DFT results

Compound; Symmetry; Case; Functional; Remark; Result; expt.
Mn3Sn2 intermetallic; #62; -0.75% biaxial strain in the (001) plane; HSE12; doubtful; volume 20.9 Å3/atom; -
Ba2SrTlO (barium strontium thallium oxide); #123; -; HSE06; -; calculated energy band gap 0.00 eV; -
CrCo3S4 (chromium cobalt sulfide); #215; -; PET-OMat-S (machine-learned potential); without LO-TO splitting; highest phonon wavenumber at q = 0 (without LO–TO splitting) 461 cm^-1; -
Hf4BC3; #221; -; LDA; doubtful: it includes the strain energy of another functional's geometry; ΔHf -0.85 eV/atom; -
TbPdC2; Amm2; on the lattice of TbNiC2; PBEsol; -; total magnetic moment per atom 1.47 μ_B/atom; -
SiSe2; #122; -; rev-vdW-DF2; -; "C33 42.88 GPa; C44 31.60 GPa; Poisson's ratio (Hill) 0.235; aggregate compressional wave velocity VP 3.434 km/s; S-wave velocity of the polycrystalline material 2.022 km/s; ΘD (elastic) 226.5 K"; -
ordered Cs0.5Rb0.5H; #123; -2.4% biaxial strain in the (110) plane; LDA; -; calculated energy band gap 2.29 eV; -
Al; #166; at 5 GPa; EAM (force field); -; volume 15.4 Å3/atom; Al (Fm-3m) at ambient pressure: volume = 16.41 Å³/atom (diffraction)
Pb3CdTe4 (lead cadmium telluride); #215; -; PBE0; -; calculated direct gap Eg,dir 1.953 eV; -
ordered Ga0.625Al0.375Te0.125Se0.875; #156; -; HSE06+D3; -; CBM effective mass 0.56 m0; -
zinc-blende BeTe; -; +1.2% uniaxial strain along [110]; GLLB-SC; -; hole effective mass (harmonic mean over directions) 0.305 m0; -
HfMnAu6 intermetallic; #12; -; HSE06; -; calculated energy band gap 0.00 eV; -
C9H5N; #2; +3% biaxial strain in the (010) plane; Hartree-Fock; doubtful: the k-mesh, or the interpolation on it, may be too coarse; calculated direct gap Eg,dir 9.520 eV; -
Cd4HgZnS6 (cadmium mercury zinc sulfide); #156; on the lattice of Cd4HgZnSe6; PBEsol; -; "average nearest-neighbor distance 2.577 angstrom; average distance from the S site to its 4 nearest neighbors 2.606 angstrom"; -
ordered Cs0.5Rb1.5Cd2OSe2; #1; -; PBEsol; -; CBM effective mass 0.20 m0; -
ordered Cd0.75Hg0.25Se; #6; -; Stillinger-Weber (force field); -; volume 27.8 Å3/atom; -
In2BiTe; P4/mmm; -; r2SCAN+SOC; -; ΔHf -0.20 eV/atom; -
Li7NbO6 (lithium niobium oxide); #146; -; PBEsol; -; calculated energy band gap 3.81 eV; -
SrBi2O6 (strontium bismuth oxide); #162; +3% uniaxial strain along [11-20], other dimensions held; PBEsol; -; "median ħω of optical transitions 6.388 eV; ΔE vs. the undeformed cell 6.860 meV/atom; longitudinal stress in uniaxial tension (+) or compression (−) 4.873 GPa"; -
AgHg2GaTe4; I-42m; -; PBEsol; -; ΔHf -0.18 eV/atom; -
Sr2HfMoO6 (strontium hafnium molybdenum oxide); #225; -; MN12-SX; -; calculated energy band gap 0.00 eV; -
Hf2CoRh intermetallic; #123; -; r2SCAN-L; -; volume 16.4 Å3/atom; -
Hg3Bi2S2Cl8; #12; -; r2SCAN+D3(BJ); -; volume 26.6 Å3/atom; volume = 26.40 Å³/atom (293 K, diffraction)
Sc2W2BC2; #1; +0.8% biaxial strain in the (001) plane; HSE06; -; "DOS within ~0.4 eV of EF 0.323 states/eV per atom; ΔE vs. the undeformed cell 2.181 meV/atom; average in-plane stress (tensile positive) 3.269 GPa"; -
Sc2AlN3 (scandium aluminum nitride); #8; -; MACE-MPA-0 (machine-learned potential); -; ΔHf -1.60 eV/atom; -
KAlSe2 (potassium aluminum selenide); #140; +2.4% biaxial strain in the (001) plane, other dimensions held; B3LYP; -; "calculated direct gap Eg,dir 4.299 eV; median ħω of optical transitions 7.395 eV"; -
Ca2RuBiO6 (calcium ruthenium bismuth oxide); #225; -; MACE-MPA-0 (machine-learned potential); -; volume 14.7 Å3/atom; -
Sn2Cd3Se2Te3; #166; -; HSE06; -; calculated energy band gap 0.00 eV; -
MnRu4Si3 (manganese ruthenium silicide); #139; -; r2SCAN; -; volume 12.5 Å3/atom; -
FeCu2Au intermetallic; #166; -; PET-OMat-S (machine-learned potential); -; "C44 38.65 GPa; Poisson's ratio (Hill) 0.391; aggregate compressional wave velocity VP 4.037 km/s; S-wave velocity of the polycrystalline material 1.711 km/s; ΘD (elastic) 240.2 K"; -
Sr5Ag intermetallic; #123; +2% biaxial strain in the (100) plane; HISS; -; calculated energy band gap 0.00 eV; -
Ir2Pd2CoNi3Si4; #38; -; SevenNet-0 (machine-learned potential); -; bulk modulus B 234 GPa; -